Calculations on SnGeSi4N8 [Pm] with DFT-PBE yield a cell length a of 7.885 angstrom, a b-axis lattice constant of 3.037 angstrom, a lattice parameter c of 7.964 angstrom, a ρ of 4.149 g cm⁻³, an average nearest-neighbor distance of 1.772 angstrom and a β angle of the conventional unit cell of 119.3 deg.
With DFT-PBE, we obtain for WMoN2 [Pmm2] a cell length a of 2.871 angstrom, a b-axis lattice constant of 2.882 angstrom, a lattice parameter c of 4.980 angstrom, a ρ of 12.41 g cm⁻³, an average nearest-neighbor distance of 2.179 angstrom and a minimum first-shell distance around N of 2.162 angstrom.
With DFT-PBE, we obtain for Mn4Pt2C [Fd-3m] a cell length a of 11.40 angstrom.
With DFT (LDA), we obtain for w-BN [P63mc] (uniaxial strain ε = -1% along [1-100]) a cell length a of 2.509 angstrom, a lattice parameter c of 4.183 angstrom, a ρ of 3.594 g cm⁻³, an average nearest-neighbor distance of 1.540 angstrom, a minimum first-shell distance around N of 1.540 angstrom and a d_max from N to its first coordination shell of 1.565 angstrom. When unstrained BN (wurtzite, P63mc) is measured, a = 2.55 Å (300 K) and the density is 3.48 g/cm³ (300 K).
Calculations on Mn2Co3Ni3 [P-4m2] with DFT-PBE yield a cell length a of 3.564 angstrom, a lattice parameter c of 6.983 angstrom, a ρ of 8.665 g cm⁻³, an average nearest-neighbor distance of 2.484 angstrom, a minimum first-shell distance around Ni of 2.492 angstrom and a d_max from Ni to its first coordination shell of 2.520 angstrom.
Calculations on BaNCSCl [P21/m] (uniaxial strain ε = +3% along [010]) with DFT-PBE yield a cell length a of 5.865 angstrom, a b-axis lattice constant of 4.786 angstrom, a lattice parameter c of 8.799 angstrom, a ρ of 3.142 g cm⁻³, an average nearest-neighbor distance of 2.024 angstrom and a minimum first-shell distance around Ba of 2.908 angstrom. Experiment gives BaNCSCl (P21/m) a = 5.886, b = 4.658, c = 8.644 Å (single crystal, single-crystal X-ray diffraction, on the paper's own axes).
With DFT-PBEsol, we obtain for GaAlN2 [Cm] (uniaxial strain ε = -0.5% along [010]) a cell length a of 16.37 angstrom, a b-axis lattice constant of 3.130 angstrom, a lattice parameter c of 5.098 angstrom, a ρ of 4.757 g cm⁻³, an average nearest-neighbor distance of 1.902 angstrom and a minimum first-shell distance around Ga of 1.931 angstrom.
With DFT-PBE, we obtain for beta-tridymite SiO2 [P63/mmc] a cell length a of 5.279 angstrom, a lattice parameter c of 8.616 angstrom, a ρ of 1.919 g cm⁻³, an average nearest-neighbor distance of 1.616 angstrom, a minimum first-shell distance around Si of 1.616 angstrom and a d_max from Si to its first coordination shell of 1.616 angstrom. When SiO2 (P63/mmc) is measured, a = 5, c = 8.26 Å (α-tridymite (hexagonal), high-temperature hexagonal form) and the density is 2.2 g/cm³ (high tridymite, high-temperature form).
With DFT-PBE, we obtain for L21 Ni2MnGa a cell length a of 5.807 angstrom, a ρ of 8.210 g cm⁻³ and an average nearest-neighbor distance of 2.514 angstrom. As measured, it has a = 5.825 Å (cubic L2_1 Heusler austenite, powder, neutron diffraction) and a density of 8.22 g/cm³ (L2_1, single crystal, X-ray density from cell with a = 5.805 A, X-ray diffraction).
With DFT-r2SCAN, we obtain for ZrTi3Re8 [P3m1] a cell length a of 5.186 angstrom, a lattice parameter c of 8.468 angstrom, a ρ of 14.52 g cm⁻³, an average nearest-neighbor distance of 2.691 angstrom, a minimum first-shell distance around Ti of 2.968 angstrom and a d_max from Ti to its first coordination shell of 3.216 angstrom.
With DFT-r2SCAN, we obtain for TiGeO4 [P-421m] a cell length a of 4.496 angstrom, a lattice parameter c of 5.885 angstrom, a ρ of 5.152 g cm⁻³, an average nearest-neighbor distance of 1.903 angstrom, a minimum first-shell distance around Ti of 1.955 angstrom and a d_max from Ti to its first coordination shell of 1.961 angstrom.
With DFT-PBE, we obtain for InBP2 [R3m] (biaxial ε∥ = -2.4%, (0001) plane) a cell length a of 3.593 angstrom, a lattice parameter c of 19.13 angstrom, a ρ of 4.368 g cm⁻³, an average nearest-neighbor distance of 2.123 angstrom, a minimum first-shell distance around P of 1.944 angstrom and a d_max from P to its first coordination shell of 2.160 angstrom.
With DFT-PBEsol, we obtain for CuFeSeTe [R3m] a cell length a of 3.542 angstrom, a lattice parameter c of 19.35 angstrom, a ρ of 7.721 g cm⁻³ and an average nearest-neighbor distance of 2.551 angstrom.
With DFT-PBE, we obtain for Ru4Ir [P-3m1] (uniaxial strain ε = -0.5% along [0001]) a cell length a of 2.731 angstrom, a lattice parameter c of 21.48 angstrom, a ρ of 14.28 g cm⁻³, an average nearest-neighbor distance of 2.651 angstrom, a minimum first-shell distance around Ir of 2.678 angstrom and a d_max from Ir to its first coordination shell of 2.749 angstrom.
Calculations on Cd2SSe [P3m1] (ordered P3m1 structure with 33% unlike-atom pairs) with DFT-PBEsol yield a cell length a of 4.216 angstrom, a lattice parameter c of 20.65 angstrom, a ρ of 5.264 g cm⁻³ and an average nearest-neighbor distance of 2.561 angstrom.
Calculations on Hf2CN [R-3m] (biaxial ε∥ = +1%, (0001) plane) with DFT-PBEsol yield a cell length a of 3.254 angstrom, a lattice parameter c of 31.30 angstrom, a ρ of 13.29 g cm⁻³, an average nearest-neighbor distance of 2.264 angstrom, a minimum first-shell distance around C of 2.257 angstrom and a d_max from C to its first coordination shell of 2.312 angstrom.
With DFT-PBEsol, we obtain for Al2GaSbAs2 [Immm] (at 2 GPa) a cell length a of 3.671 angstrom, a b-axis lattice constant of 5.357 angstrom, a lattice parameter c of 11.90 angstrom, a ρ of 5.608 g cm⁻³, an average nearest-neighbor distance of 2.587 angstrom and a ⟨d⟩ from the Sb site to its 6 NNs of 2.822 angstrom.
With DFT-r2SCAN, we obtain for TiV4Si3 [I4/mcm] a cell length a of 9.508 angstrom, a lattice parameter c of 4.685 angstrom, a ρ of 5.268 g cm⁻³ and an average nearest-neighbor distance of 2.456 angstrom.
With DFT-PBEsol, we obtain for cubic double perovskite Sr2ZnMoO6 (under 2 GPa) (remark: doubtful) a cell length a of 7.865 angstrom, a ρ of 5.906 g cm⁻³ and a ⟨d⟩ from the Zn site to its 6 NNs of 2.033 angstrom.
With DFT-PBEsol, we obtain for SnGeSi2O8 [Immm] (under 6 GPa) a cell length a of 5.723 angstrom, a b-axis lattice constant of 6.101 angstrom, a lattice parameter c of 6.250 angstrom, a ρ of 5.715 g cm⁻³, an average nearest-neighbor distance of 1.812 angstrom and a minimum first-shell distance around O of 1.766 angstrom.
With DFT-PBEsol, we obtain for Ga2AlP3 [P3m1] a cell length a of 3.855 angstrom, a lattice parameter c of 18.87 angstrom, a ρ of 3.547 g cm⁻³, an average nearest-neighbor distance of 2.358 angstrom, a minimum first-shell distance around Ga of 2.353 angstrom and a d_max from Ga to its first coordination shell of 2.361 angstrom.
With DFT-PBEsol, we obtain for cubic perovskite LaAlO3 (biaxial ε∥ = +2%, (111) plane) a cell length a of 3.811 angstrom, a ρ of 6.422 g cm⁻³, an average nearest-neighbor distance of 2.058 angstrom, a minimum first-shell distance around O of 1.905 angstrom, a d_max from O to its first coordination shell of 1.905 angstrom and a strain component in the direction normal to (111) of -0.919 %. Measurements on unstrained LaAlO3 (E2_1 (perovskite type), Pm-3m) find a = 3.79 Å (listed as cubic, diffraction). Measurements on unstrained LaAlO3 (rhombohedral perovskite, R-3c) find a density of 6.51 g/cm³.
With DFT-r2SCAN, we obtain for Ba2SrTi3O9 [Cmmm] a cell length a of 5.618 angstrom, a b-axis lattice constant of 16.84 angstrom, a lattice parameter c of 3.969 angstrom, a ρ of 5.749 g cm⁻³, an average nearest-neighbor distance of 2.142 angstrom and a minimum first-shell distance around Ba of 2.806 angstrom.
Calculations on Ca3CdO4 [Cmmm] (uniaxial strain ε = -1.5% along [100]) with DFT-PBEsol yield a cell length a of 6.589 angstrom, a b-axis lattice constant of 9.549 angstrom, a lattice parameter c of 3.388 angstrom, a ρ of 4.622 g cm⁻³, an average nearest-neighbor distance of 2.355 angstrom and a minimum first-shell distance around Ca of 2.346 angstrom.